Calculated properties

Calculations on Sc4IrPd3 [P4/mmm] with r2SCAN yield a volume of 17.5 A^3/atom.
With r2SCAN, we obtain for ordered Mg0.5Zn0.5O [Cmmm] (at 4.5 GPa) a volume of 11.9 A^3/atom.
Calculations on MgTiRuIr [F-43m] with HSE06 yield a lowest optical phonon frequency at Γ (imaginary shown as negative) of 174.2 cm^-1.
With PBEsol, we obtain for HgGeSe [P3m1] a density ρ of 8.278 g/cm^3, a ⟨dNN⟩ of 2.735 Å, a unit cell dimension a of 3.876 Å, a unit-cell edge length c of 5.432 Å and a mean distance d_avg of the 6 nearest atoms from the Ge site of 2.784 Å.
With r2SCAN, we obtain for CaPbTe2 [P4/mmm] a calculated lowest direct band-gap energy E_dir of 1.333 eV.
With LAK, we obtain for aluminium arsenide (+3% uniaxial strain along [110]) a volume of 23.9 A^3/atom. When unstrained AlAs (F-43m) is measured, the volume is 22.67 Å³/atom (diffraction).
With HSE06, we obtain for Zr2Te3SeCl4 [Cm] a largest Se–ligand distance in the first coordination shell of 3.120 Å.
With optB88-vdW, we obtain for ordered Ga0.5In0.5S0.5Se0.5 [R3m] (on the lattice of ScInSSe) a density of states within about 0.2 eV of the Fermi energy of 0.073 states/eV per atom.
Calculations on TaVCN [P-3m1] with PET-MAD-S 1.6 (machine-learned potential) yield an elastic stiffness coefficient c44 of 244.1 GPa, a Poisson's ratio νH in the Hill approximation of 0.207, a speed of sound (longitudinal, polycrystalline) of 6.932 km/s, a vt (polycrystal) of 4.214 km/s and a θD from the mean sound velocity of 641.7 K.
With PBEsol, we obtain for Zr3CdC [Pm-3m] (on the lattice of Zr3InC) a density of states within about 0.2 eV of the Fermi energy of 0.531 states/eV per atom, a Drude plasma energy ħω_p averaged over directions of 3.682 eV and an orientation-averaged ρλ product of 15.97 10⁻¹⁶ Ω m².
Calculations on CsTl2BiF6 [R3] with r2SCAN (remark: doubtful: two programs disagree under PBEsol) yield a volume of 22.2 A^3/atom.
With r2SCAN, we obtain for GaAl2N3 [P4/nmm] (at 5 GPa) a lowest optical phonon frequency at Γ (imaginary shown as negative) of 155.2 cm^-1, a lattice thermal conductivity (κxx + κyy + κzz)/3 at 300 K of 26.83 W/mK, a lattice thermal conductivity κ⊥ (normal to c) at 300 K of 30.49 W/mK, a lattice thermal conductivity in the c direction at 300 K of 19.51 W/mK and a directionally averaged lattice thermal conductivity at 300 K without isotope scattering of 27.02 W/mK.